VAlO4 [P6422, #181] (NSP calculation) was studied in DFT (r2SCAN), where its average volume per atom equals 17.0 Å³/atom.
Within DFT (r2SCAN), PtScLiSi [F-43m, #216] is found to have an average volume per atom of 14.7 Å³/atom.
Within DFT (r2SCAN), cubic TiEuO3 is found to have an average volume per atom of 11.9 Å³/atom. Measurements on TiEuO3 (Pm-3m) find a volume of 11.91 Å³/atom (diffraction).
Mn2Hf [P63/mmc, #194] (NSP calculation) was studied in DFT (r2SCAN), where its average volume per atom equals 13.7 Å³/atom. In experiments on Mn2Hf (P63/mmc), the volume is 14.79 Å³/atom (diffraction).
Fe2Na3O6 [C2, #5] was studied in DFT (r2SCAN), where its average volume per atom equals 10.7 Å³/atom.
Within r2SCAN+rVV10, SrCsBrCl2 [P42/mcm, #132] is found to have an average volume per atom of 36.8 Å³/atom.
Within DFT (r2SCAN), Ta3UC2N2 [P-3m1, #164] is found to have an average volume per atom of 11.7 Å³/atom.
Within DFT (r2SCAN), Au2Pt3Ca5 [Cmcm, #63] is found to have an average volume per atom of 23.7 Å³/atom.
Within r2SCAN+rVV10, CuRb2SbCl6 [Fm-3m, #225] is found to have an average volume per atom of 26.6 Å³/atom.
Within DFT (r2SCAN), LuCu2ScS4 [Pm] is found to have an average volume per atom of 18.7 Å³/atom.
K4LiTlO4 [I222] was studied in DFT (r2SCAN), where its average volume per atom equals 17.9 Å³/atom.
Within DFT (PBE), VNiLiF6 [P42nm, #102] is found to have an average volume per atom of 11.2 Å³/atom.
BaSiO2S [Pna21, #33] was studied in r2SCAN+rVV10, where its average volume per atom equals 20.0 Å³/atom.
Within DFT (r2SCAN), Lu2CuPS2 [C2/m] is found to have an average volume per atom of 20.3 Å³/atom.
LaTe2 [Pma2, #28] was studied in r2SCAN+rVV10, where its average volume per atom equals 32.0 Å³/atom. Experimentally, LaTe2 (P4/nmm) has a volume of 31.74 Å³/atom (diffraction).
defect chalcopyrite Ga2ZnSe4 was studied in DFT (r2SCAN), where its average volume per atom equals 24.2 Å³/atom.
NiMgSi [Pnma, #62] was studied in DFT (r2SCAN), where its average volume per atom equals 14.1 Å³/atom.
NbTeBr3 [P2/c, #13] was studied in r2SCAN+rVV10, where its average volume per atom equals 29.8 Å³/atom.
MnPoBr6 [C2, #5] was studied in r2SCAN+U+rVV10, where its average volume per atom equals 31.9 Å³/atom.
BeCaH4 [I41/a, #88] was studied in PBE0, where its average volume per atom equals 9.4 Å³/atom.
AuSrP [P63/mmc, #194] was studied in DFT (PBE), where its average volume per atom equals 23.6 Å³/atom.
NiF3 [P6/mmm] was studied in r2SCAN+U, where its average volume per atom equals 13.6 Å³/atom.
LiHB2O4 [P1, #1] was studied in r2SCANh, where its average volume per atom equals 9.0 Å³/atom.
Within DFT (r2SCAN), Y2Li3AsP2 [R-3m, #166] is found to have an average volume per atom of 18.3 Å³/atom.